First-principles data

Q: What does PBEsol give for Na₂MnCoAs₂ in P4̄m2, #115 (-0.8% biaxial strain parallel to (110)) (remark: doubtful)?
A: The lattice strain perpendicular to the (110) planes is 0.309 %.

Task: estimate the RPBE result for FeB-type hafnium monosilicide.
Answer: near-Fermi-level density of states (DOS, window half-width ≈ 0.2 eV) 0.215 states/eV per atom

Q: What does r²SCAN give for Sb₂AlP₂As in I4̄m2, #119?
A: The near-Fermi-level density of states (DOS, window half-width ≈ 0.2 eV) is 0.229 states/eV per atom.

Q: What does Stillinger-Weber (force field) give for Zn₆S₅Se in P4̄m2, #115 (uniaxial strain ε = +3% along [110])?
A: The cell volume per atom is 20.5 Å³/atom.

Q: What does PBE give for ordered AgCl₀.₅Br₀.₅ in R3̄m, #166 (+3% biaxial strain parallel to (0001))?
A: The lattice strain perpendicular to the (0001) planes is -4.358 %.

Task: estimate the PBE result for HfSn3O8 in Cmmm (-0.5% biaxial strain in the (001) plane).
Answer: cell volume per atom 12.6 Å³/atom

Q: What does PBEsol give for Na₂TiMoO₆ in R3, #146 (+1.5% biaxial strain parallel to (0001))?
A: The unit cell dimension a is 5.476 Å, the unit-cell edge length c is 13.29 Å, the ρ_calc is 4.127 g/cm^3, the avg. NN distance rNN is 1.953 Å, the min. Na–1NN distance is 2.466 Å and the distance from sodium to the furthest atom in its first coordination sphere is 2.556 Å.

Task: estimate the PET-MAD-S 1.6 (machine-learned potential) result for Hf2MoCN2 in P3m1 (remark: without LO-TO splitting).
Answer: highest Γ-point phonon frequency 665 cm⁻¹

Task: estimate the PBEsol result for ordered Sn₀.₅Si₀.₅O₂ in P4̄2₁m, #113 (keeping the SnGeO₄ lattice).
Answer: Debye temperature from elastic wave velocities 645.5 K

Q: What does PBE give for Ta₃V₂Rh₅B₅ in Pmmn, #59?
A: The E_form is -0.51 eV atom⁻¹.

Task: estimate the LAK result for cubic bismuth ferrite (remark: doubtful).
Answer: cell volume per atom 12.3 Å³/atom
Experiment gives BiFeO3 (R3c) a volume of 12.40 Å³/atom (10 K, diffraction).

Q: What does PBEsol give for a sheet of BiSb3S6 (on the lattice of BiSb3Se6) (remark: doubtful)?
A: The electron affinity is 5.52 eV.